Computed values

According to PET-OMat-S (machine-learned potential), RuCoSi₂ (P2₁, #4) (remark: without LO-TO splitting) has a top zone-centre optical mode of 443 1/cm.

At the MACE-MPA-0+D3(BJ) (machine-learned potential) level, MgSiO3 (C2/m) (remark: without LO-TO splitting) shows a top zone-centre optical mode of 973 1/cm. In the lab, MgSiO3 (R-3) shows a highest zone-centre phonon of 802 cm⁻¹ (powder, 293 K, Raman spectroscopy).

According to Stillinger-Weber (force field), Zn3SeTe2 (P3m1) (remark: without LO-TO splitting) has a top zone-centre optical mode of 310 1/cm.

At the PBE level, Zr₃MoN₄ (P6̄m2, #187) (remark: without LO-TO splitting) shows a top zone-centre optical mode of 592 1/cm.

At the SevenNet-0 (machine-learned potential) level, TaWMo₂ (Cmm2, #35) (remark: without LO-TO splitting) shows a top zone-centre optical mode of 177 1/cm.

According to PET-OMat-S (machine-learned potential), Pb₆SeS₅ (C2/m, #12) (remark: without LO-TO splitting) has a top zone-centre optical mode of 212 1/cm.

At the PET-OMat-S (machine-learned potential) level, FeCo₂Ni₂ (I4/mmm, #139) (remark: without LO-TO splitting) shows a top zone-centre optical mode of 276 1/cm.

According to MEAM (force field), NiCu₄ (C2/m, #12) (remark: without LO-TO splitting) has a top zone-centre optical mode of 249 1/cm.